According to r2SCAN+rVV10+SOC, a neutral Y-on-Pd antisite (site 4 of 4) in Y2TaPd9 [P4/mmm] (24-atom cell, from the pure elements) (remark: doubtful: it includes the strain energy of another functional's geometry) has a formation energy of 2.00 eV.

At the LAK level, tantalum digermanide [#69] shows a density of states within about 0.4 eV of the Fermi level of 0.251 states/eV per atom.

At the HSE level, a neutral tellurium-on-sulfur antisite defect (Te_S) in Pb6S2Se3Te [#164] (48-atom cell, from the pure elements) shows a formation energy of 0.42 eV.

At the r²SCAN level, a neutral Ir-on-Al antisite (next to 8 Rh) in IrRh2Al3 [P4/mmm] (24-atom cell) shows a mean outward shift of the defect site's first shell of neighbours of 0.051 Å and a largest shift of a host atom of 0.055 Å.

According to HSE, Sr2Ba2Ge2AsSe7 [#1] (far pair) (remark: doubtful: the reference from which the result counts may be unsound) has an interaction energy of the pair (negative for attraction) of -0.368 eV.

According to HSE06+D3(BJ), a copper substitutional on mercury (Cu_Hg) in mercuric oxide [#15] (1 in 18) has a calculated widest gap near the Fermi level of 2.097 eV, a calculated gap between filled and empty levels of 2.097 eV, a net spin moment of the cell of 1 μB and a largest spin moment on one atom of 0.724 μB. Measurements on undoped HgO (Pnma) find a band gap of 2.19 eV (powder, photoconductivity).

According to HSEsol, NiHf2Si2 [#12] (remark: doubtful: the average over energy may be far from the value at the Fermi level itself, and can even change the other way) has a density of states within about 0.4 eV of the Fermi level of 0.366 states/eV per atom.

According to HSE, a NbTiO4(100) slab [#51] (3.9 Å film) has a net magnetic moment of 0.17 μB/atom.